According to PBEsol, Al₅AsSb₄ (No. 44) (under an applied pressure of 2 GPa) has a cell volume per atom of 27.0 Å³ per atom.
According to r2SCAN, MgHf₂Sn (No. 123) has a formation energy per atom of -0.19 eV per atom.
At the HSE06 level, Rb₂Li₂ThO₄ (No. 12) shows an average distance from Li to its 4 nearest neighbors of 2.006 Å.
At the r2SCAN level, PbBe₄SSe₄ (No. 119) shows a frequency of the lowest Γ-point optical mode (negative values denote imaginary frequencies) of 10.26 cm⁻¹.
At the SevenNet-l3i5 (machine-learned potential) level, BeZn3Te4 (P-4m2) (-1.2% biaxial strain in the (100) plane) shows an E_strained − E_unstrained of 2.242 meV per atom and a mean in-plane stress (negative in compression) of -1.073 GPa.
According to r2SCAN, Mo₂AlNi (No. 65) has an average Fermi velocity of 4.400 10⁵ m/s, a spin polarization near the Fermi level of -18.75 %, a maximum spin magnetic moment on a single atom of 0.378 μB, a direction-averaged Drude plasma frequency of 5.661 eV and a ρ0λ averaged over transport directions of 9.213 10⁻¹⁶ Ω m².
According to LDA, NaLa2RuO6 (C2/m) (remark: not the ground state) has a maximum spin magnetic moment on a single atom of 1.882 μB. Experiment gives NaLa2RuO6 (monoclinic double perovskite, P21/c) an ordered moment of 1.87 μB (for Ru, 4 K, neutron powder diffraction).
According to rSCAN, NbCu₃ (No. 221) has a cell volume per atom of 13.7 Å³ per atom.